Ga4TeSeS2 (P3m1), (0001) biaxial strain, ε∥ = -3.6%, ε⊥ = 0 by PBEsol0 -> calculated band gap Eg 1.24 eV
In2Al2AsSb3 (Imm2) by DFT (r2SCAN) -> E_f -0.02 eV atom⁻¹
ordered Sn0.25Si0.25Ge0.5 (P63mc), (0001) biaxial strain, ε∥ = +1.6%, ε⊥ = 0 by MACE-MPA-0 (machine-learned potential) -> ΔE vs. the undeformed cell 5.573 meV atom⁻¹, mean in-plane stress (negative in compression) 2.087 GPa
Pd (Cmcm) by DFT (r2SCAN) -> atomic volume 15.7 Å³ per atom; vs experimental value: Pd (Fm-3m): volume 14.75 Å³/atom (diffraction)
Zr2HfGeO8 (Amm2) by DFT (r2SCAN) (remark: doubtful) -> reciprocal of the direction-averaged inverse hole effective mass 1.712 m0
Zr3GeO8 (P4/mmm), P = 4.5 GPa by DFT (r2SCAN) -> calculated band gap Eg 0.70 eV
PtK2Cl4 (P4/mmm) by PET-OMAD-S (machine-learned potential) -> E_f -1.37 eV atom⁻¹; vs experimental value: formation enthalpy -1064 kJ/mol
AlB3N4 (Pm), +1% uniaxial deformation along [100] by rev-vdW-DF2 -> unit-cell edge length a 4.516 Å, unit-cell parameter b 2.628 Å, c 5.224 Å, ρ 3.125 g/cm3, mean NN distance 1.546 Å, shortest Al–neighbor distance in the first coordination shell 1.822 Å
MnCuPd2 (Pmmm) by DFT (PBEsol) (remark: not the ground state) -> magnetization M 1.10 μB/atom
Mo3TiSe4Te4 (P3m1), (0001) plane strained biaxially by -1% by SCAN -> density of states N(E) averaged over approximately EF ± 0.4 eV 0.295 states/eV per atom
ordered Mg0.5Cd0.5S (I-42d) by DFT (LDA) -> calculated band gap Eg 2.08 eV
NbAlO4 (P21/c) by HSE06@PBE -> calculated band gap Eg 3.56 eV
ordered InAs0.25P0.75 (Cm), Cm-type order, 46% pairs of dissimilar atoms by DFT (PBE) -> energy relative to the Cm ordering with 42% unlike pairs -0.864 meV atom⁻¹
Ge5Si (P3m1), P = 1.5 GPa by DFT (PBEsol) -> unit-cell edge length a 3.965 Å, c 9.698 Å, ρ 4.921 g/cm3, mean NN distance 2.416 Å, shortest Si–neighbor distance in the first coordination shell 2.391 Å, longest center-to-vertex distance in the Si coordination polyhedron 2.414 Å
CoIr5Si2Ge (Pm) by DFT (PBEsol) -> ρ 15.61 g/cm3, mean NN distance 2.360 Å, unit-cell edge length a 6.008 Å, unit-cell parameter b 3.724 Å, c 6.120 Å, β (conventional cell) 116.8 degrees
Hg3Se2Te (P63mc) by Stillinger-Weber (force field) -> elastic stiffness constant C44 15.29 GPa, VRH Poisson's ratio 0.344, aggregate compressional wave velocity VP 2.909 km s⁻¹, S-wave velocity of the polycrystalline material 1.418 km s⁻¹, Debye temperature from elastic constants 152.8 K